Calculated properties

[PET-OMAD-S (machine-learned potential)] calcium selenate (CaSeO4) (I41/amd): G_Hill = 30.50 GPa, Hill-averaged Young's modulus = 80.05 GPa, elastic stiffness constant C11 = 124.0 GPa, elastic stiffness constant C12 = 20.52 GPa, elastic stiffness constant C13 = 47.34 GPa, elastic stiffness constant C33 = 185.3 GPa
[AM05] orthorhombic platinum monogermanide: theoretical energy band gap = 0.00 eV; vs experiment: band gap 0 eV (B31, a metal, no gap)
[PET-OMAD-S (machine-learned potential)] NiAs-type titanium monoarsenide, at 6 GPa (remark: doubtful: it relaxed to a cell whose proportions differ from the given one's by over 8%): V/N = 16.1 Å³ per atom
[r2SCAN+rVV10] L12 Ni3Fe, -1% uniaxial strain along [110]: magnetic moment per atom = 1.32 Bohr magnetons per atom; vs experiment: unstrained Ni3Fe (Cu3Au type, Pm-3m): saturation moment per atom 1.2 μB (ordered, approximate)
[EAM (force field)] W5Ag (Cmmm), -2% biaxial strain in the (001) plane: V/N = 16.0 Å³ per atom
[r2SCAN+rVV10] nickel monosulfide (NiS) (R-3m): DOS near E_F (about ±0.2 eV) = 0.709 states/eV per atom, Fermi velocity averaged over the Fermi surface = 4.104 10⁵ m/s
[PBEsol+U] CuBTeSe (Cc): transverse wave speed c_T in a polycrystalline solid = 2.717 km s⁻¹, Debye temperature derived from elastic moduli = 337.4 K
[PBEsol+SOC] CrMn2Ni (P4/mmm), +1.5% uniaxial strain along [100] (remark: doubtful): DOS near E_F (about ±0.2 eV) = 0.907 states/eV per atom, largest single-site spin moment (m_max) = 3.170 μ_B, max. abs. orbital moment on a single atom = 0.052 μ_B
[r2SCAN meta-GGA] strontium metasilicate (SrSiO3) (R-3): cell parameter a = 4.996 Å, unit-cell edge length c = 16.16 Å, mass per unit volume = 4.670 g/cm3, average distance from each atom to its closest neighbor = 1.913 Å; vs experiment: SrSiO3 (monoclinic, C2/c): density 3.65 g/cm³
[r2SCAN-L] ZnFeSe2 (P-4m2) (remark: not the ground state): DOS near E_F (about ±0.2 eV) = 0.479 states/eV per atom, Fermi velocity averaged over the Fermi surface = 2.009 10⁵ m/s, spin polarisation in the vicinity of the Fermi level = -97.37 %, largest single-site spin moment (m_max) = 3.327 μ_B
[MACE-MPA-0 (machine-learned potential)] Ti3ReNi2 (P4/mmm): minimum optical phonon frequency ω_min at the Γ point (imaginary modes negative) = 74.83 cm-1
[r2SCAN meta-GGA] RbBrF2 (P63/mmc), +2% biaxial strain in the (0001) plane: elastic strain energy = 1.220 meV/atom, direction-averaged in-plane stress σ_ip (positive for tension) = 0.360 GPa
[DFT (PBEsol)] Zr2S (P63/mmc), -0.75% uniaxial strain along [0001]: minimum optical phonon frequency ω_min at the Γ point (imaginary modes negative) = 78.77 cm-1
[HISS] Ba3SrTa2O9 (P-3m1), +2.4% biaxial strain in the (10-10) plane: V/N = 15.8 Å³ per atom; vs experiment: unstrained Ba3SrTa2O9 (P63/mmc): volume 16.34 Å³/atom (diffraction)
[rev-vdW-DF2] YLuO3 (Pnma): V/N = 13.5 Å³ per atom
[PET-OMAD-S (machine-learned potential)] V4FeW3 (Im-3m), +1.8% shear strain between [110] and [001] (remark: without LO-TO splitting): maximum zone-center phonon frequency (no LO-TO splitting) = 314 cm-1
[r2SCAN meta-GGA] MnPdNi10 (C2/m): mass per unit volume = 9.259 g/cm3, average distance from each atom to its closest neighbor = 2.458 Å, cell parameter a = 7.111 Å, unit cell dimension b = 7.105 Å, unit-cell edge length c = 5.605 Å, conventional-cell β = 108.6 deg
[DFT (PBEsol)] TiTa2Mn3 (P4/mmm): V/N = 13.5 Å³ per atom
[SevenNet-l3i5 (machine-learned potential)] GaIn3As4 (P-3m1) (remark: without LO-TO splitting): maximum zone-center phonon frequency (no LO-TO splitting) = 119 cm-1
[HSE06 hybrid DFT] Ta4Pt (R-3m): DOS near E_F (about ±0.2 eV) = 0.789 states/eV per atom
[DFT-LDA] Ba2Ag (I4/mmm): DOS near E_F (about ±0.2 eV) = 1.060 states/eV per atom, Fermi velocity averaged over the Fermi surface = 3.639 10⁵ m/s
[r2SCAN meta-GGA] LuNbS4 (P2/c): V/N = 21.2 Å³ per atom
[r2SCAN meta-GGA] NaGeO6I (P312), -3% biaxial strain in the (0001) plane (remark: without LO-TO splitting): maximum zone-center phonon frequency (no LO-TO splitting) = 743 cm-1
[r2SCAN meta-GGA] Zn4Hf4BiSb3 (I4mm): V/N = 21.3 Å³ per atom
[RPA@r2SCAN] ScHfRh2 (Fm-3m): enthalpy of formation = -0.93 eV per atom
[DFT-LDA] Ti2VMoN2 (Imm2): DOS near E_F (about ±0.2 eV) = 0.733 states/eV per atom
[HSE06 hybrid DFT] CdCoNiPb (F-43m): DOS near E_F (about ±0.2 eV) = 0.222 states/eV per atom, spin polarisation in the vicinity of the Fermi level = -6.07 %, G_Hill = 27.23 GPa, Hill-averaged Young's modulus = 74.18 GPa, elastic stiffness constant C11 = 116.8 GPa, elastic stiffness constant C12 = 76.16 GPa
[DFT-LDA] RhGaBr6 (C2) (remark: doubtful: it includes the strain energy of another functional's geometry): enthalpy of formation = -0.94 eV per atom
[DFT (PBEsol)] Ti3Mg2 (R-3m), -2.4% biaxial strain in the (0001) plane, other dimensions held: magnetic moment per atom = 0.36 Bohr magnetons per atom
[DFT (PBEsol)] Ba2LaRuO6 (P-1), at 8 GPa (remark: not the ground state): V/N = 14.5 Å³ per atom; vs experiment: Ba2LaRuO6 (P-1) at ambient pressure: volume 15.59 Å³/atom (diffraction)
[DFT (PBEsol)] gallium(III) antimonide (GaSb), +2% biaxial strain in the (001) plane: V/N = 29.1 Å³ per atom
[DFT (PBEsol)] Pt3Cd (Cmmm): theoretical energy band gap = 0.00 eV